DFT results

Calculations on tetragonal MgNi4As2 [P42/mnm] with HSE06 yield a calculated Eg of 0.00 eV.

With HSE06, we obtain for La2NTe [P4/nmm] a calculated Eg of 0.00 eV.

Calculations on orthorhombic Pt6Ge3Si (010) [Amm2] (5.2 Å slab) with HSE06 yield a calculated Eg of 0.00 eV.

As measured, bulk Ni3Sn (P63/mmc) has a band gap of 0 eV (metallic, no gap). With r²SCAN, we obtain for tetragonal Ni3Sn (100) [I4/mmm] (5.6 Å slab) a calculated Eg of 0.00 eV.

With LDA, we obtain for tetragonal Mn2Al (110) [I4/mmm] (9.7 Å slab) a calculated Eg of 0.00 eV.

With HISS, we obtain for trigonal BaMg2P2O8 (10-11) [P-3] (8.0 Å slab) a calculated Eg of 6.80 eV.

With PBEsol, we obtain for tetragonal Ag2ZnIn (100) [I4/mmm] (8.3 Å slab) a calculated Eg of 0.00 eV.

With HISS, we obtain for trigonal AgCu4Al3 (11-20) [P3m1] (6.8 Å slab) a calculated Eg of 0.00 eV.

With PBEsol, we obtain for cubic BaSrMgIn (110) [F-43m] (5.8 Å slab) a calculated Eg of 0.00 eV.

With HSE06+D3(BJ), we obtain for rhombohedral ZrSeHI [R3m] a calculated Eg of 2.26 eV.

Calculations on the (10-10) surface of MgAu2Ga [P63/mmc] (3.8 Å film) with PBEsol yield a calculated Eg of 0.00 eV.

With HSE06, we obtain for the (100) surface of GaAl4PAs4 [Imm2] (6.0 Å film) a calculated Eg of 0.99 eV.